Calculations on Ni2SiO4 [Fd-3m] with r²SCAN yield a volume of 9.3 Å³ per atom. Measurements on Ni2SiO4 (Fd-3m) find a volume of 9.30 Å³/atom (293 K, diffraction).
With r2SCAN0, we obtain for ZrGeO4 [I41/a] a volume of 10.3 Å³ per atom. Experiment gives ZrGeO4 (I41/a) a volume of 10.41 Å³/atom (diffraction).
Calculations on ZnEu$_2$Ge$_2$OS$_6$ [#113] with AM05 yield a volume of 21.9 Å³ per atom.
With r2SCAN0, we obtain for olivine cobalt orthosilicate a volume of 10.4 Å³ per atom. Measurements on it find a volume of 10.51 Å³/atom (2 K, diffraction).
Calculations on PdGd [#63] with r2SCAN+D4 yield a volume of 22.6 Å³ per atom. Experimentally, PdGd (Cmcm) has a volume of 22.41 Å³/atom (diffraction).
With r2SCAN+D3, we obtain for RbInS2 [C2/c] a volume of 29.5 Å³ per atom. Experimentally, it has a volume of 29.33 Å³/atom (diffraction).
With BLYP, we obtain for C15 Al$_2$Sc [#227] a volume of 18.6 Å³ per atom.
With PBE, we obtain for molybdenum sesquisulfide [#11] a volume of 16.7 Å³ per atom. In the lab, it shows a volume of 16.48 Å³/atom (diffraction).
With SCAN, we obtain for BaCrO4 [Pnma] a volume of 15.3 Å³ per atom. In experiments on it, the volume is 15.38 Å³/atom (diffraction).
With vdW-DF2, we obtain for yellow-phase cesium lead triiodide a volume of 49.6 Å³ per atom. In the lab, it shows a volume of 47.46 Å³/atom (295 K, diffraction).
Calculations on iron(II) oxide [#225] with optB88-vdW yield a volume of 9.7 Å³ per atom. As measured, FeO (Fm-3m) has a volume of 10.12 Å³/atom (298 K, diffraction).
With LAK, we obtain for A15 GaMo$_3$ a volume of 15.7 Å³ per atom. As measured, it has a volume of 15.05 Å³/atom (35 K, diffraction).